Compound & Symmetry & System & Method & V/N [Å^3/atom] & measured \\
\hline
AlGaO$_{2}$ & R$\bar{3}$m & uniaxially strained by -2.4% along [1$\bar{1}$00] & AM05 & 10.2 & - \\
V$_{3}$S$_{2}$Se$_{3}$Te & Cm & - & rVV10 & 20.8 & - \\
3R-NbS$_{2}$ & - & (0001) in-plane biaxial strain of -0.5% & HSE06+D3(BJ) & 17.9 & - \\
Zr3S3SeTe2 & Cm & +1.5% biaxial strain in the (001) plane & optPBE-vdW & 28.0 & - \\
IrCuAl2 & Fm-3m & - & DFT (PBEsol) & 13.3 & - \\
GaScIn2N4 & Cmmm & - & DFT-LDA & 11.2 & - \\
Zn$_{3}$BeO$_{4}$ & P$\bar{4}$m2 & - & MACE-MPA-0+D3(BJ) (machine-learned potential) & 10.6 & - \\
Ag3GaP2O8 & C2/m & - & DFT (PBEsol) & 11.8 & - \\
PtTl$_{2}$Br$_{5}$Cl & I4mm & - & DFT (PBEsol) & 28.4 & - \\
HfGeSe$_{4}$ & I4$_{1}$/a & - & SevenNet-0 (machine-learned potential) & 23.2 & - \\
ZnCu$_{2}$Mg$_{3}$Si$_{2}$ & P3m1 & - & PET-OMat-S (machine-learned potential) & 16.5 & - \\
SrBa & P$\bar{3}$m1 & - & HSE06 hybrid DFT & 62.8 & - \\
SnPb$_{3}$S$_{4}$ & R$\bar{3}$m & - & HSE06 hybrid DFT & 26.1 & - \\
ScLa$_{3}$Se$_{4}$O$_{4}$ & C2 & - & MACE-MPA-0 (machine-learned potential) & 19.7 & - \\
Pb4Zr3O10 & I4/mmm & - & r2SCAN meta-GGA & 14.9 & - \\
NiPtHfSi$_{2}$ & I$\bar{4}$m2 & - & vdW-DF-C09 & 14.6 & - \\
AlGaSSe$_{2}$ & Cc & (001) in-plane biaxial strain of -4.5% & DFT-LDA & 21.0 & - \\
BiO$_{2}$ & C2/c & uniaxially strained by -1.6% along [100] & vdW-DF3-opt2 & 14.2 & unstrained BiO2 (C2/c): volume = 13.98 Å³/atom (diffraction) \\
IrW$_{3}$ & Pm$\bar{3}$n & - & PET-OMAD-S (machine-learned potential) & 15.3 & - \\
CuSi$_{2}$P$_{3}$ & Imm2 & - & mBEEF & 17.7 & - \\
AgAuAl2S4 & I-4 & - & N12 & 20.4 & - \\
PbCsBr$_{3}$ & R$\bar{3}$c & - & SCAN+rVV10 & 39.7 & PbCsBr3 (Pnma): volume = 39.66 Å³/atom (293 K, diffraction) \\
FeB-type MnB & - & (100) in-plane biaxial strain of +2% & r2SCAN meta-GGA & 8.5 & unstrained MnB (Pnma): volume = 8.59 Å³/atom (300 K, diffraction) \\
Zn$_{3}$BeTe$_{4}$ & P$\bar{4}$m2 & - & OFR2 & 26.4 & - \\
Ni$_{2}$TiZrGe$_{4}$ & P4mm & pressure: 20 GPa & DFT (PBEsol) & 13.4 & - \\
Ir$_{2}$Ti$_{2}$Ba & I4/mmm & - & optB88-vdW & 21.6 & - \\
WHf$_{4}$ & I4/m & - & PET-OMat-S (machine-learned potential) & 21.1 & - \\
NbTa$_{2}$Mo$_{3}$C$_{6}$ & P$\bar{3}$m1 & - & DFT (PBEsol) & 10.6 & - \\
tetragonal SrC2 & I4/mmm & +2.4% biaxial strain in the (110) plane & DFT (PBEsol) & 19.2 & unstrained SrC2 (I4/mmm): volume = 19.09 Å³/atom (diffraction) \\
In$_{4}$NP$_{3}$ & Cm & - & PET-OMat-S (machine-learned potential) & 23.5 & - \\
Cu2ZnBr4 & P-42m & at 4.5 GPa & DFT (PBEsol) & 21.7 & - \\
AlGa$_{2}$In$_{2}$As$_{3}$P$_{2}$ & Cm & - & r²SCAN+D3(BJ) & 23.5 & - \\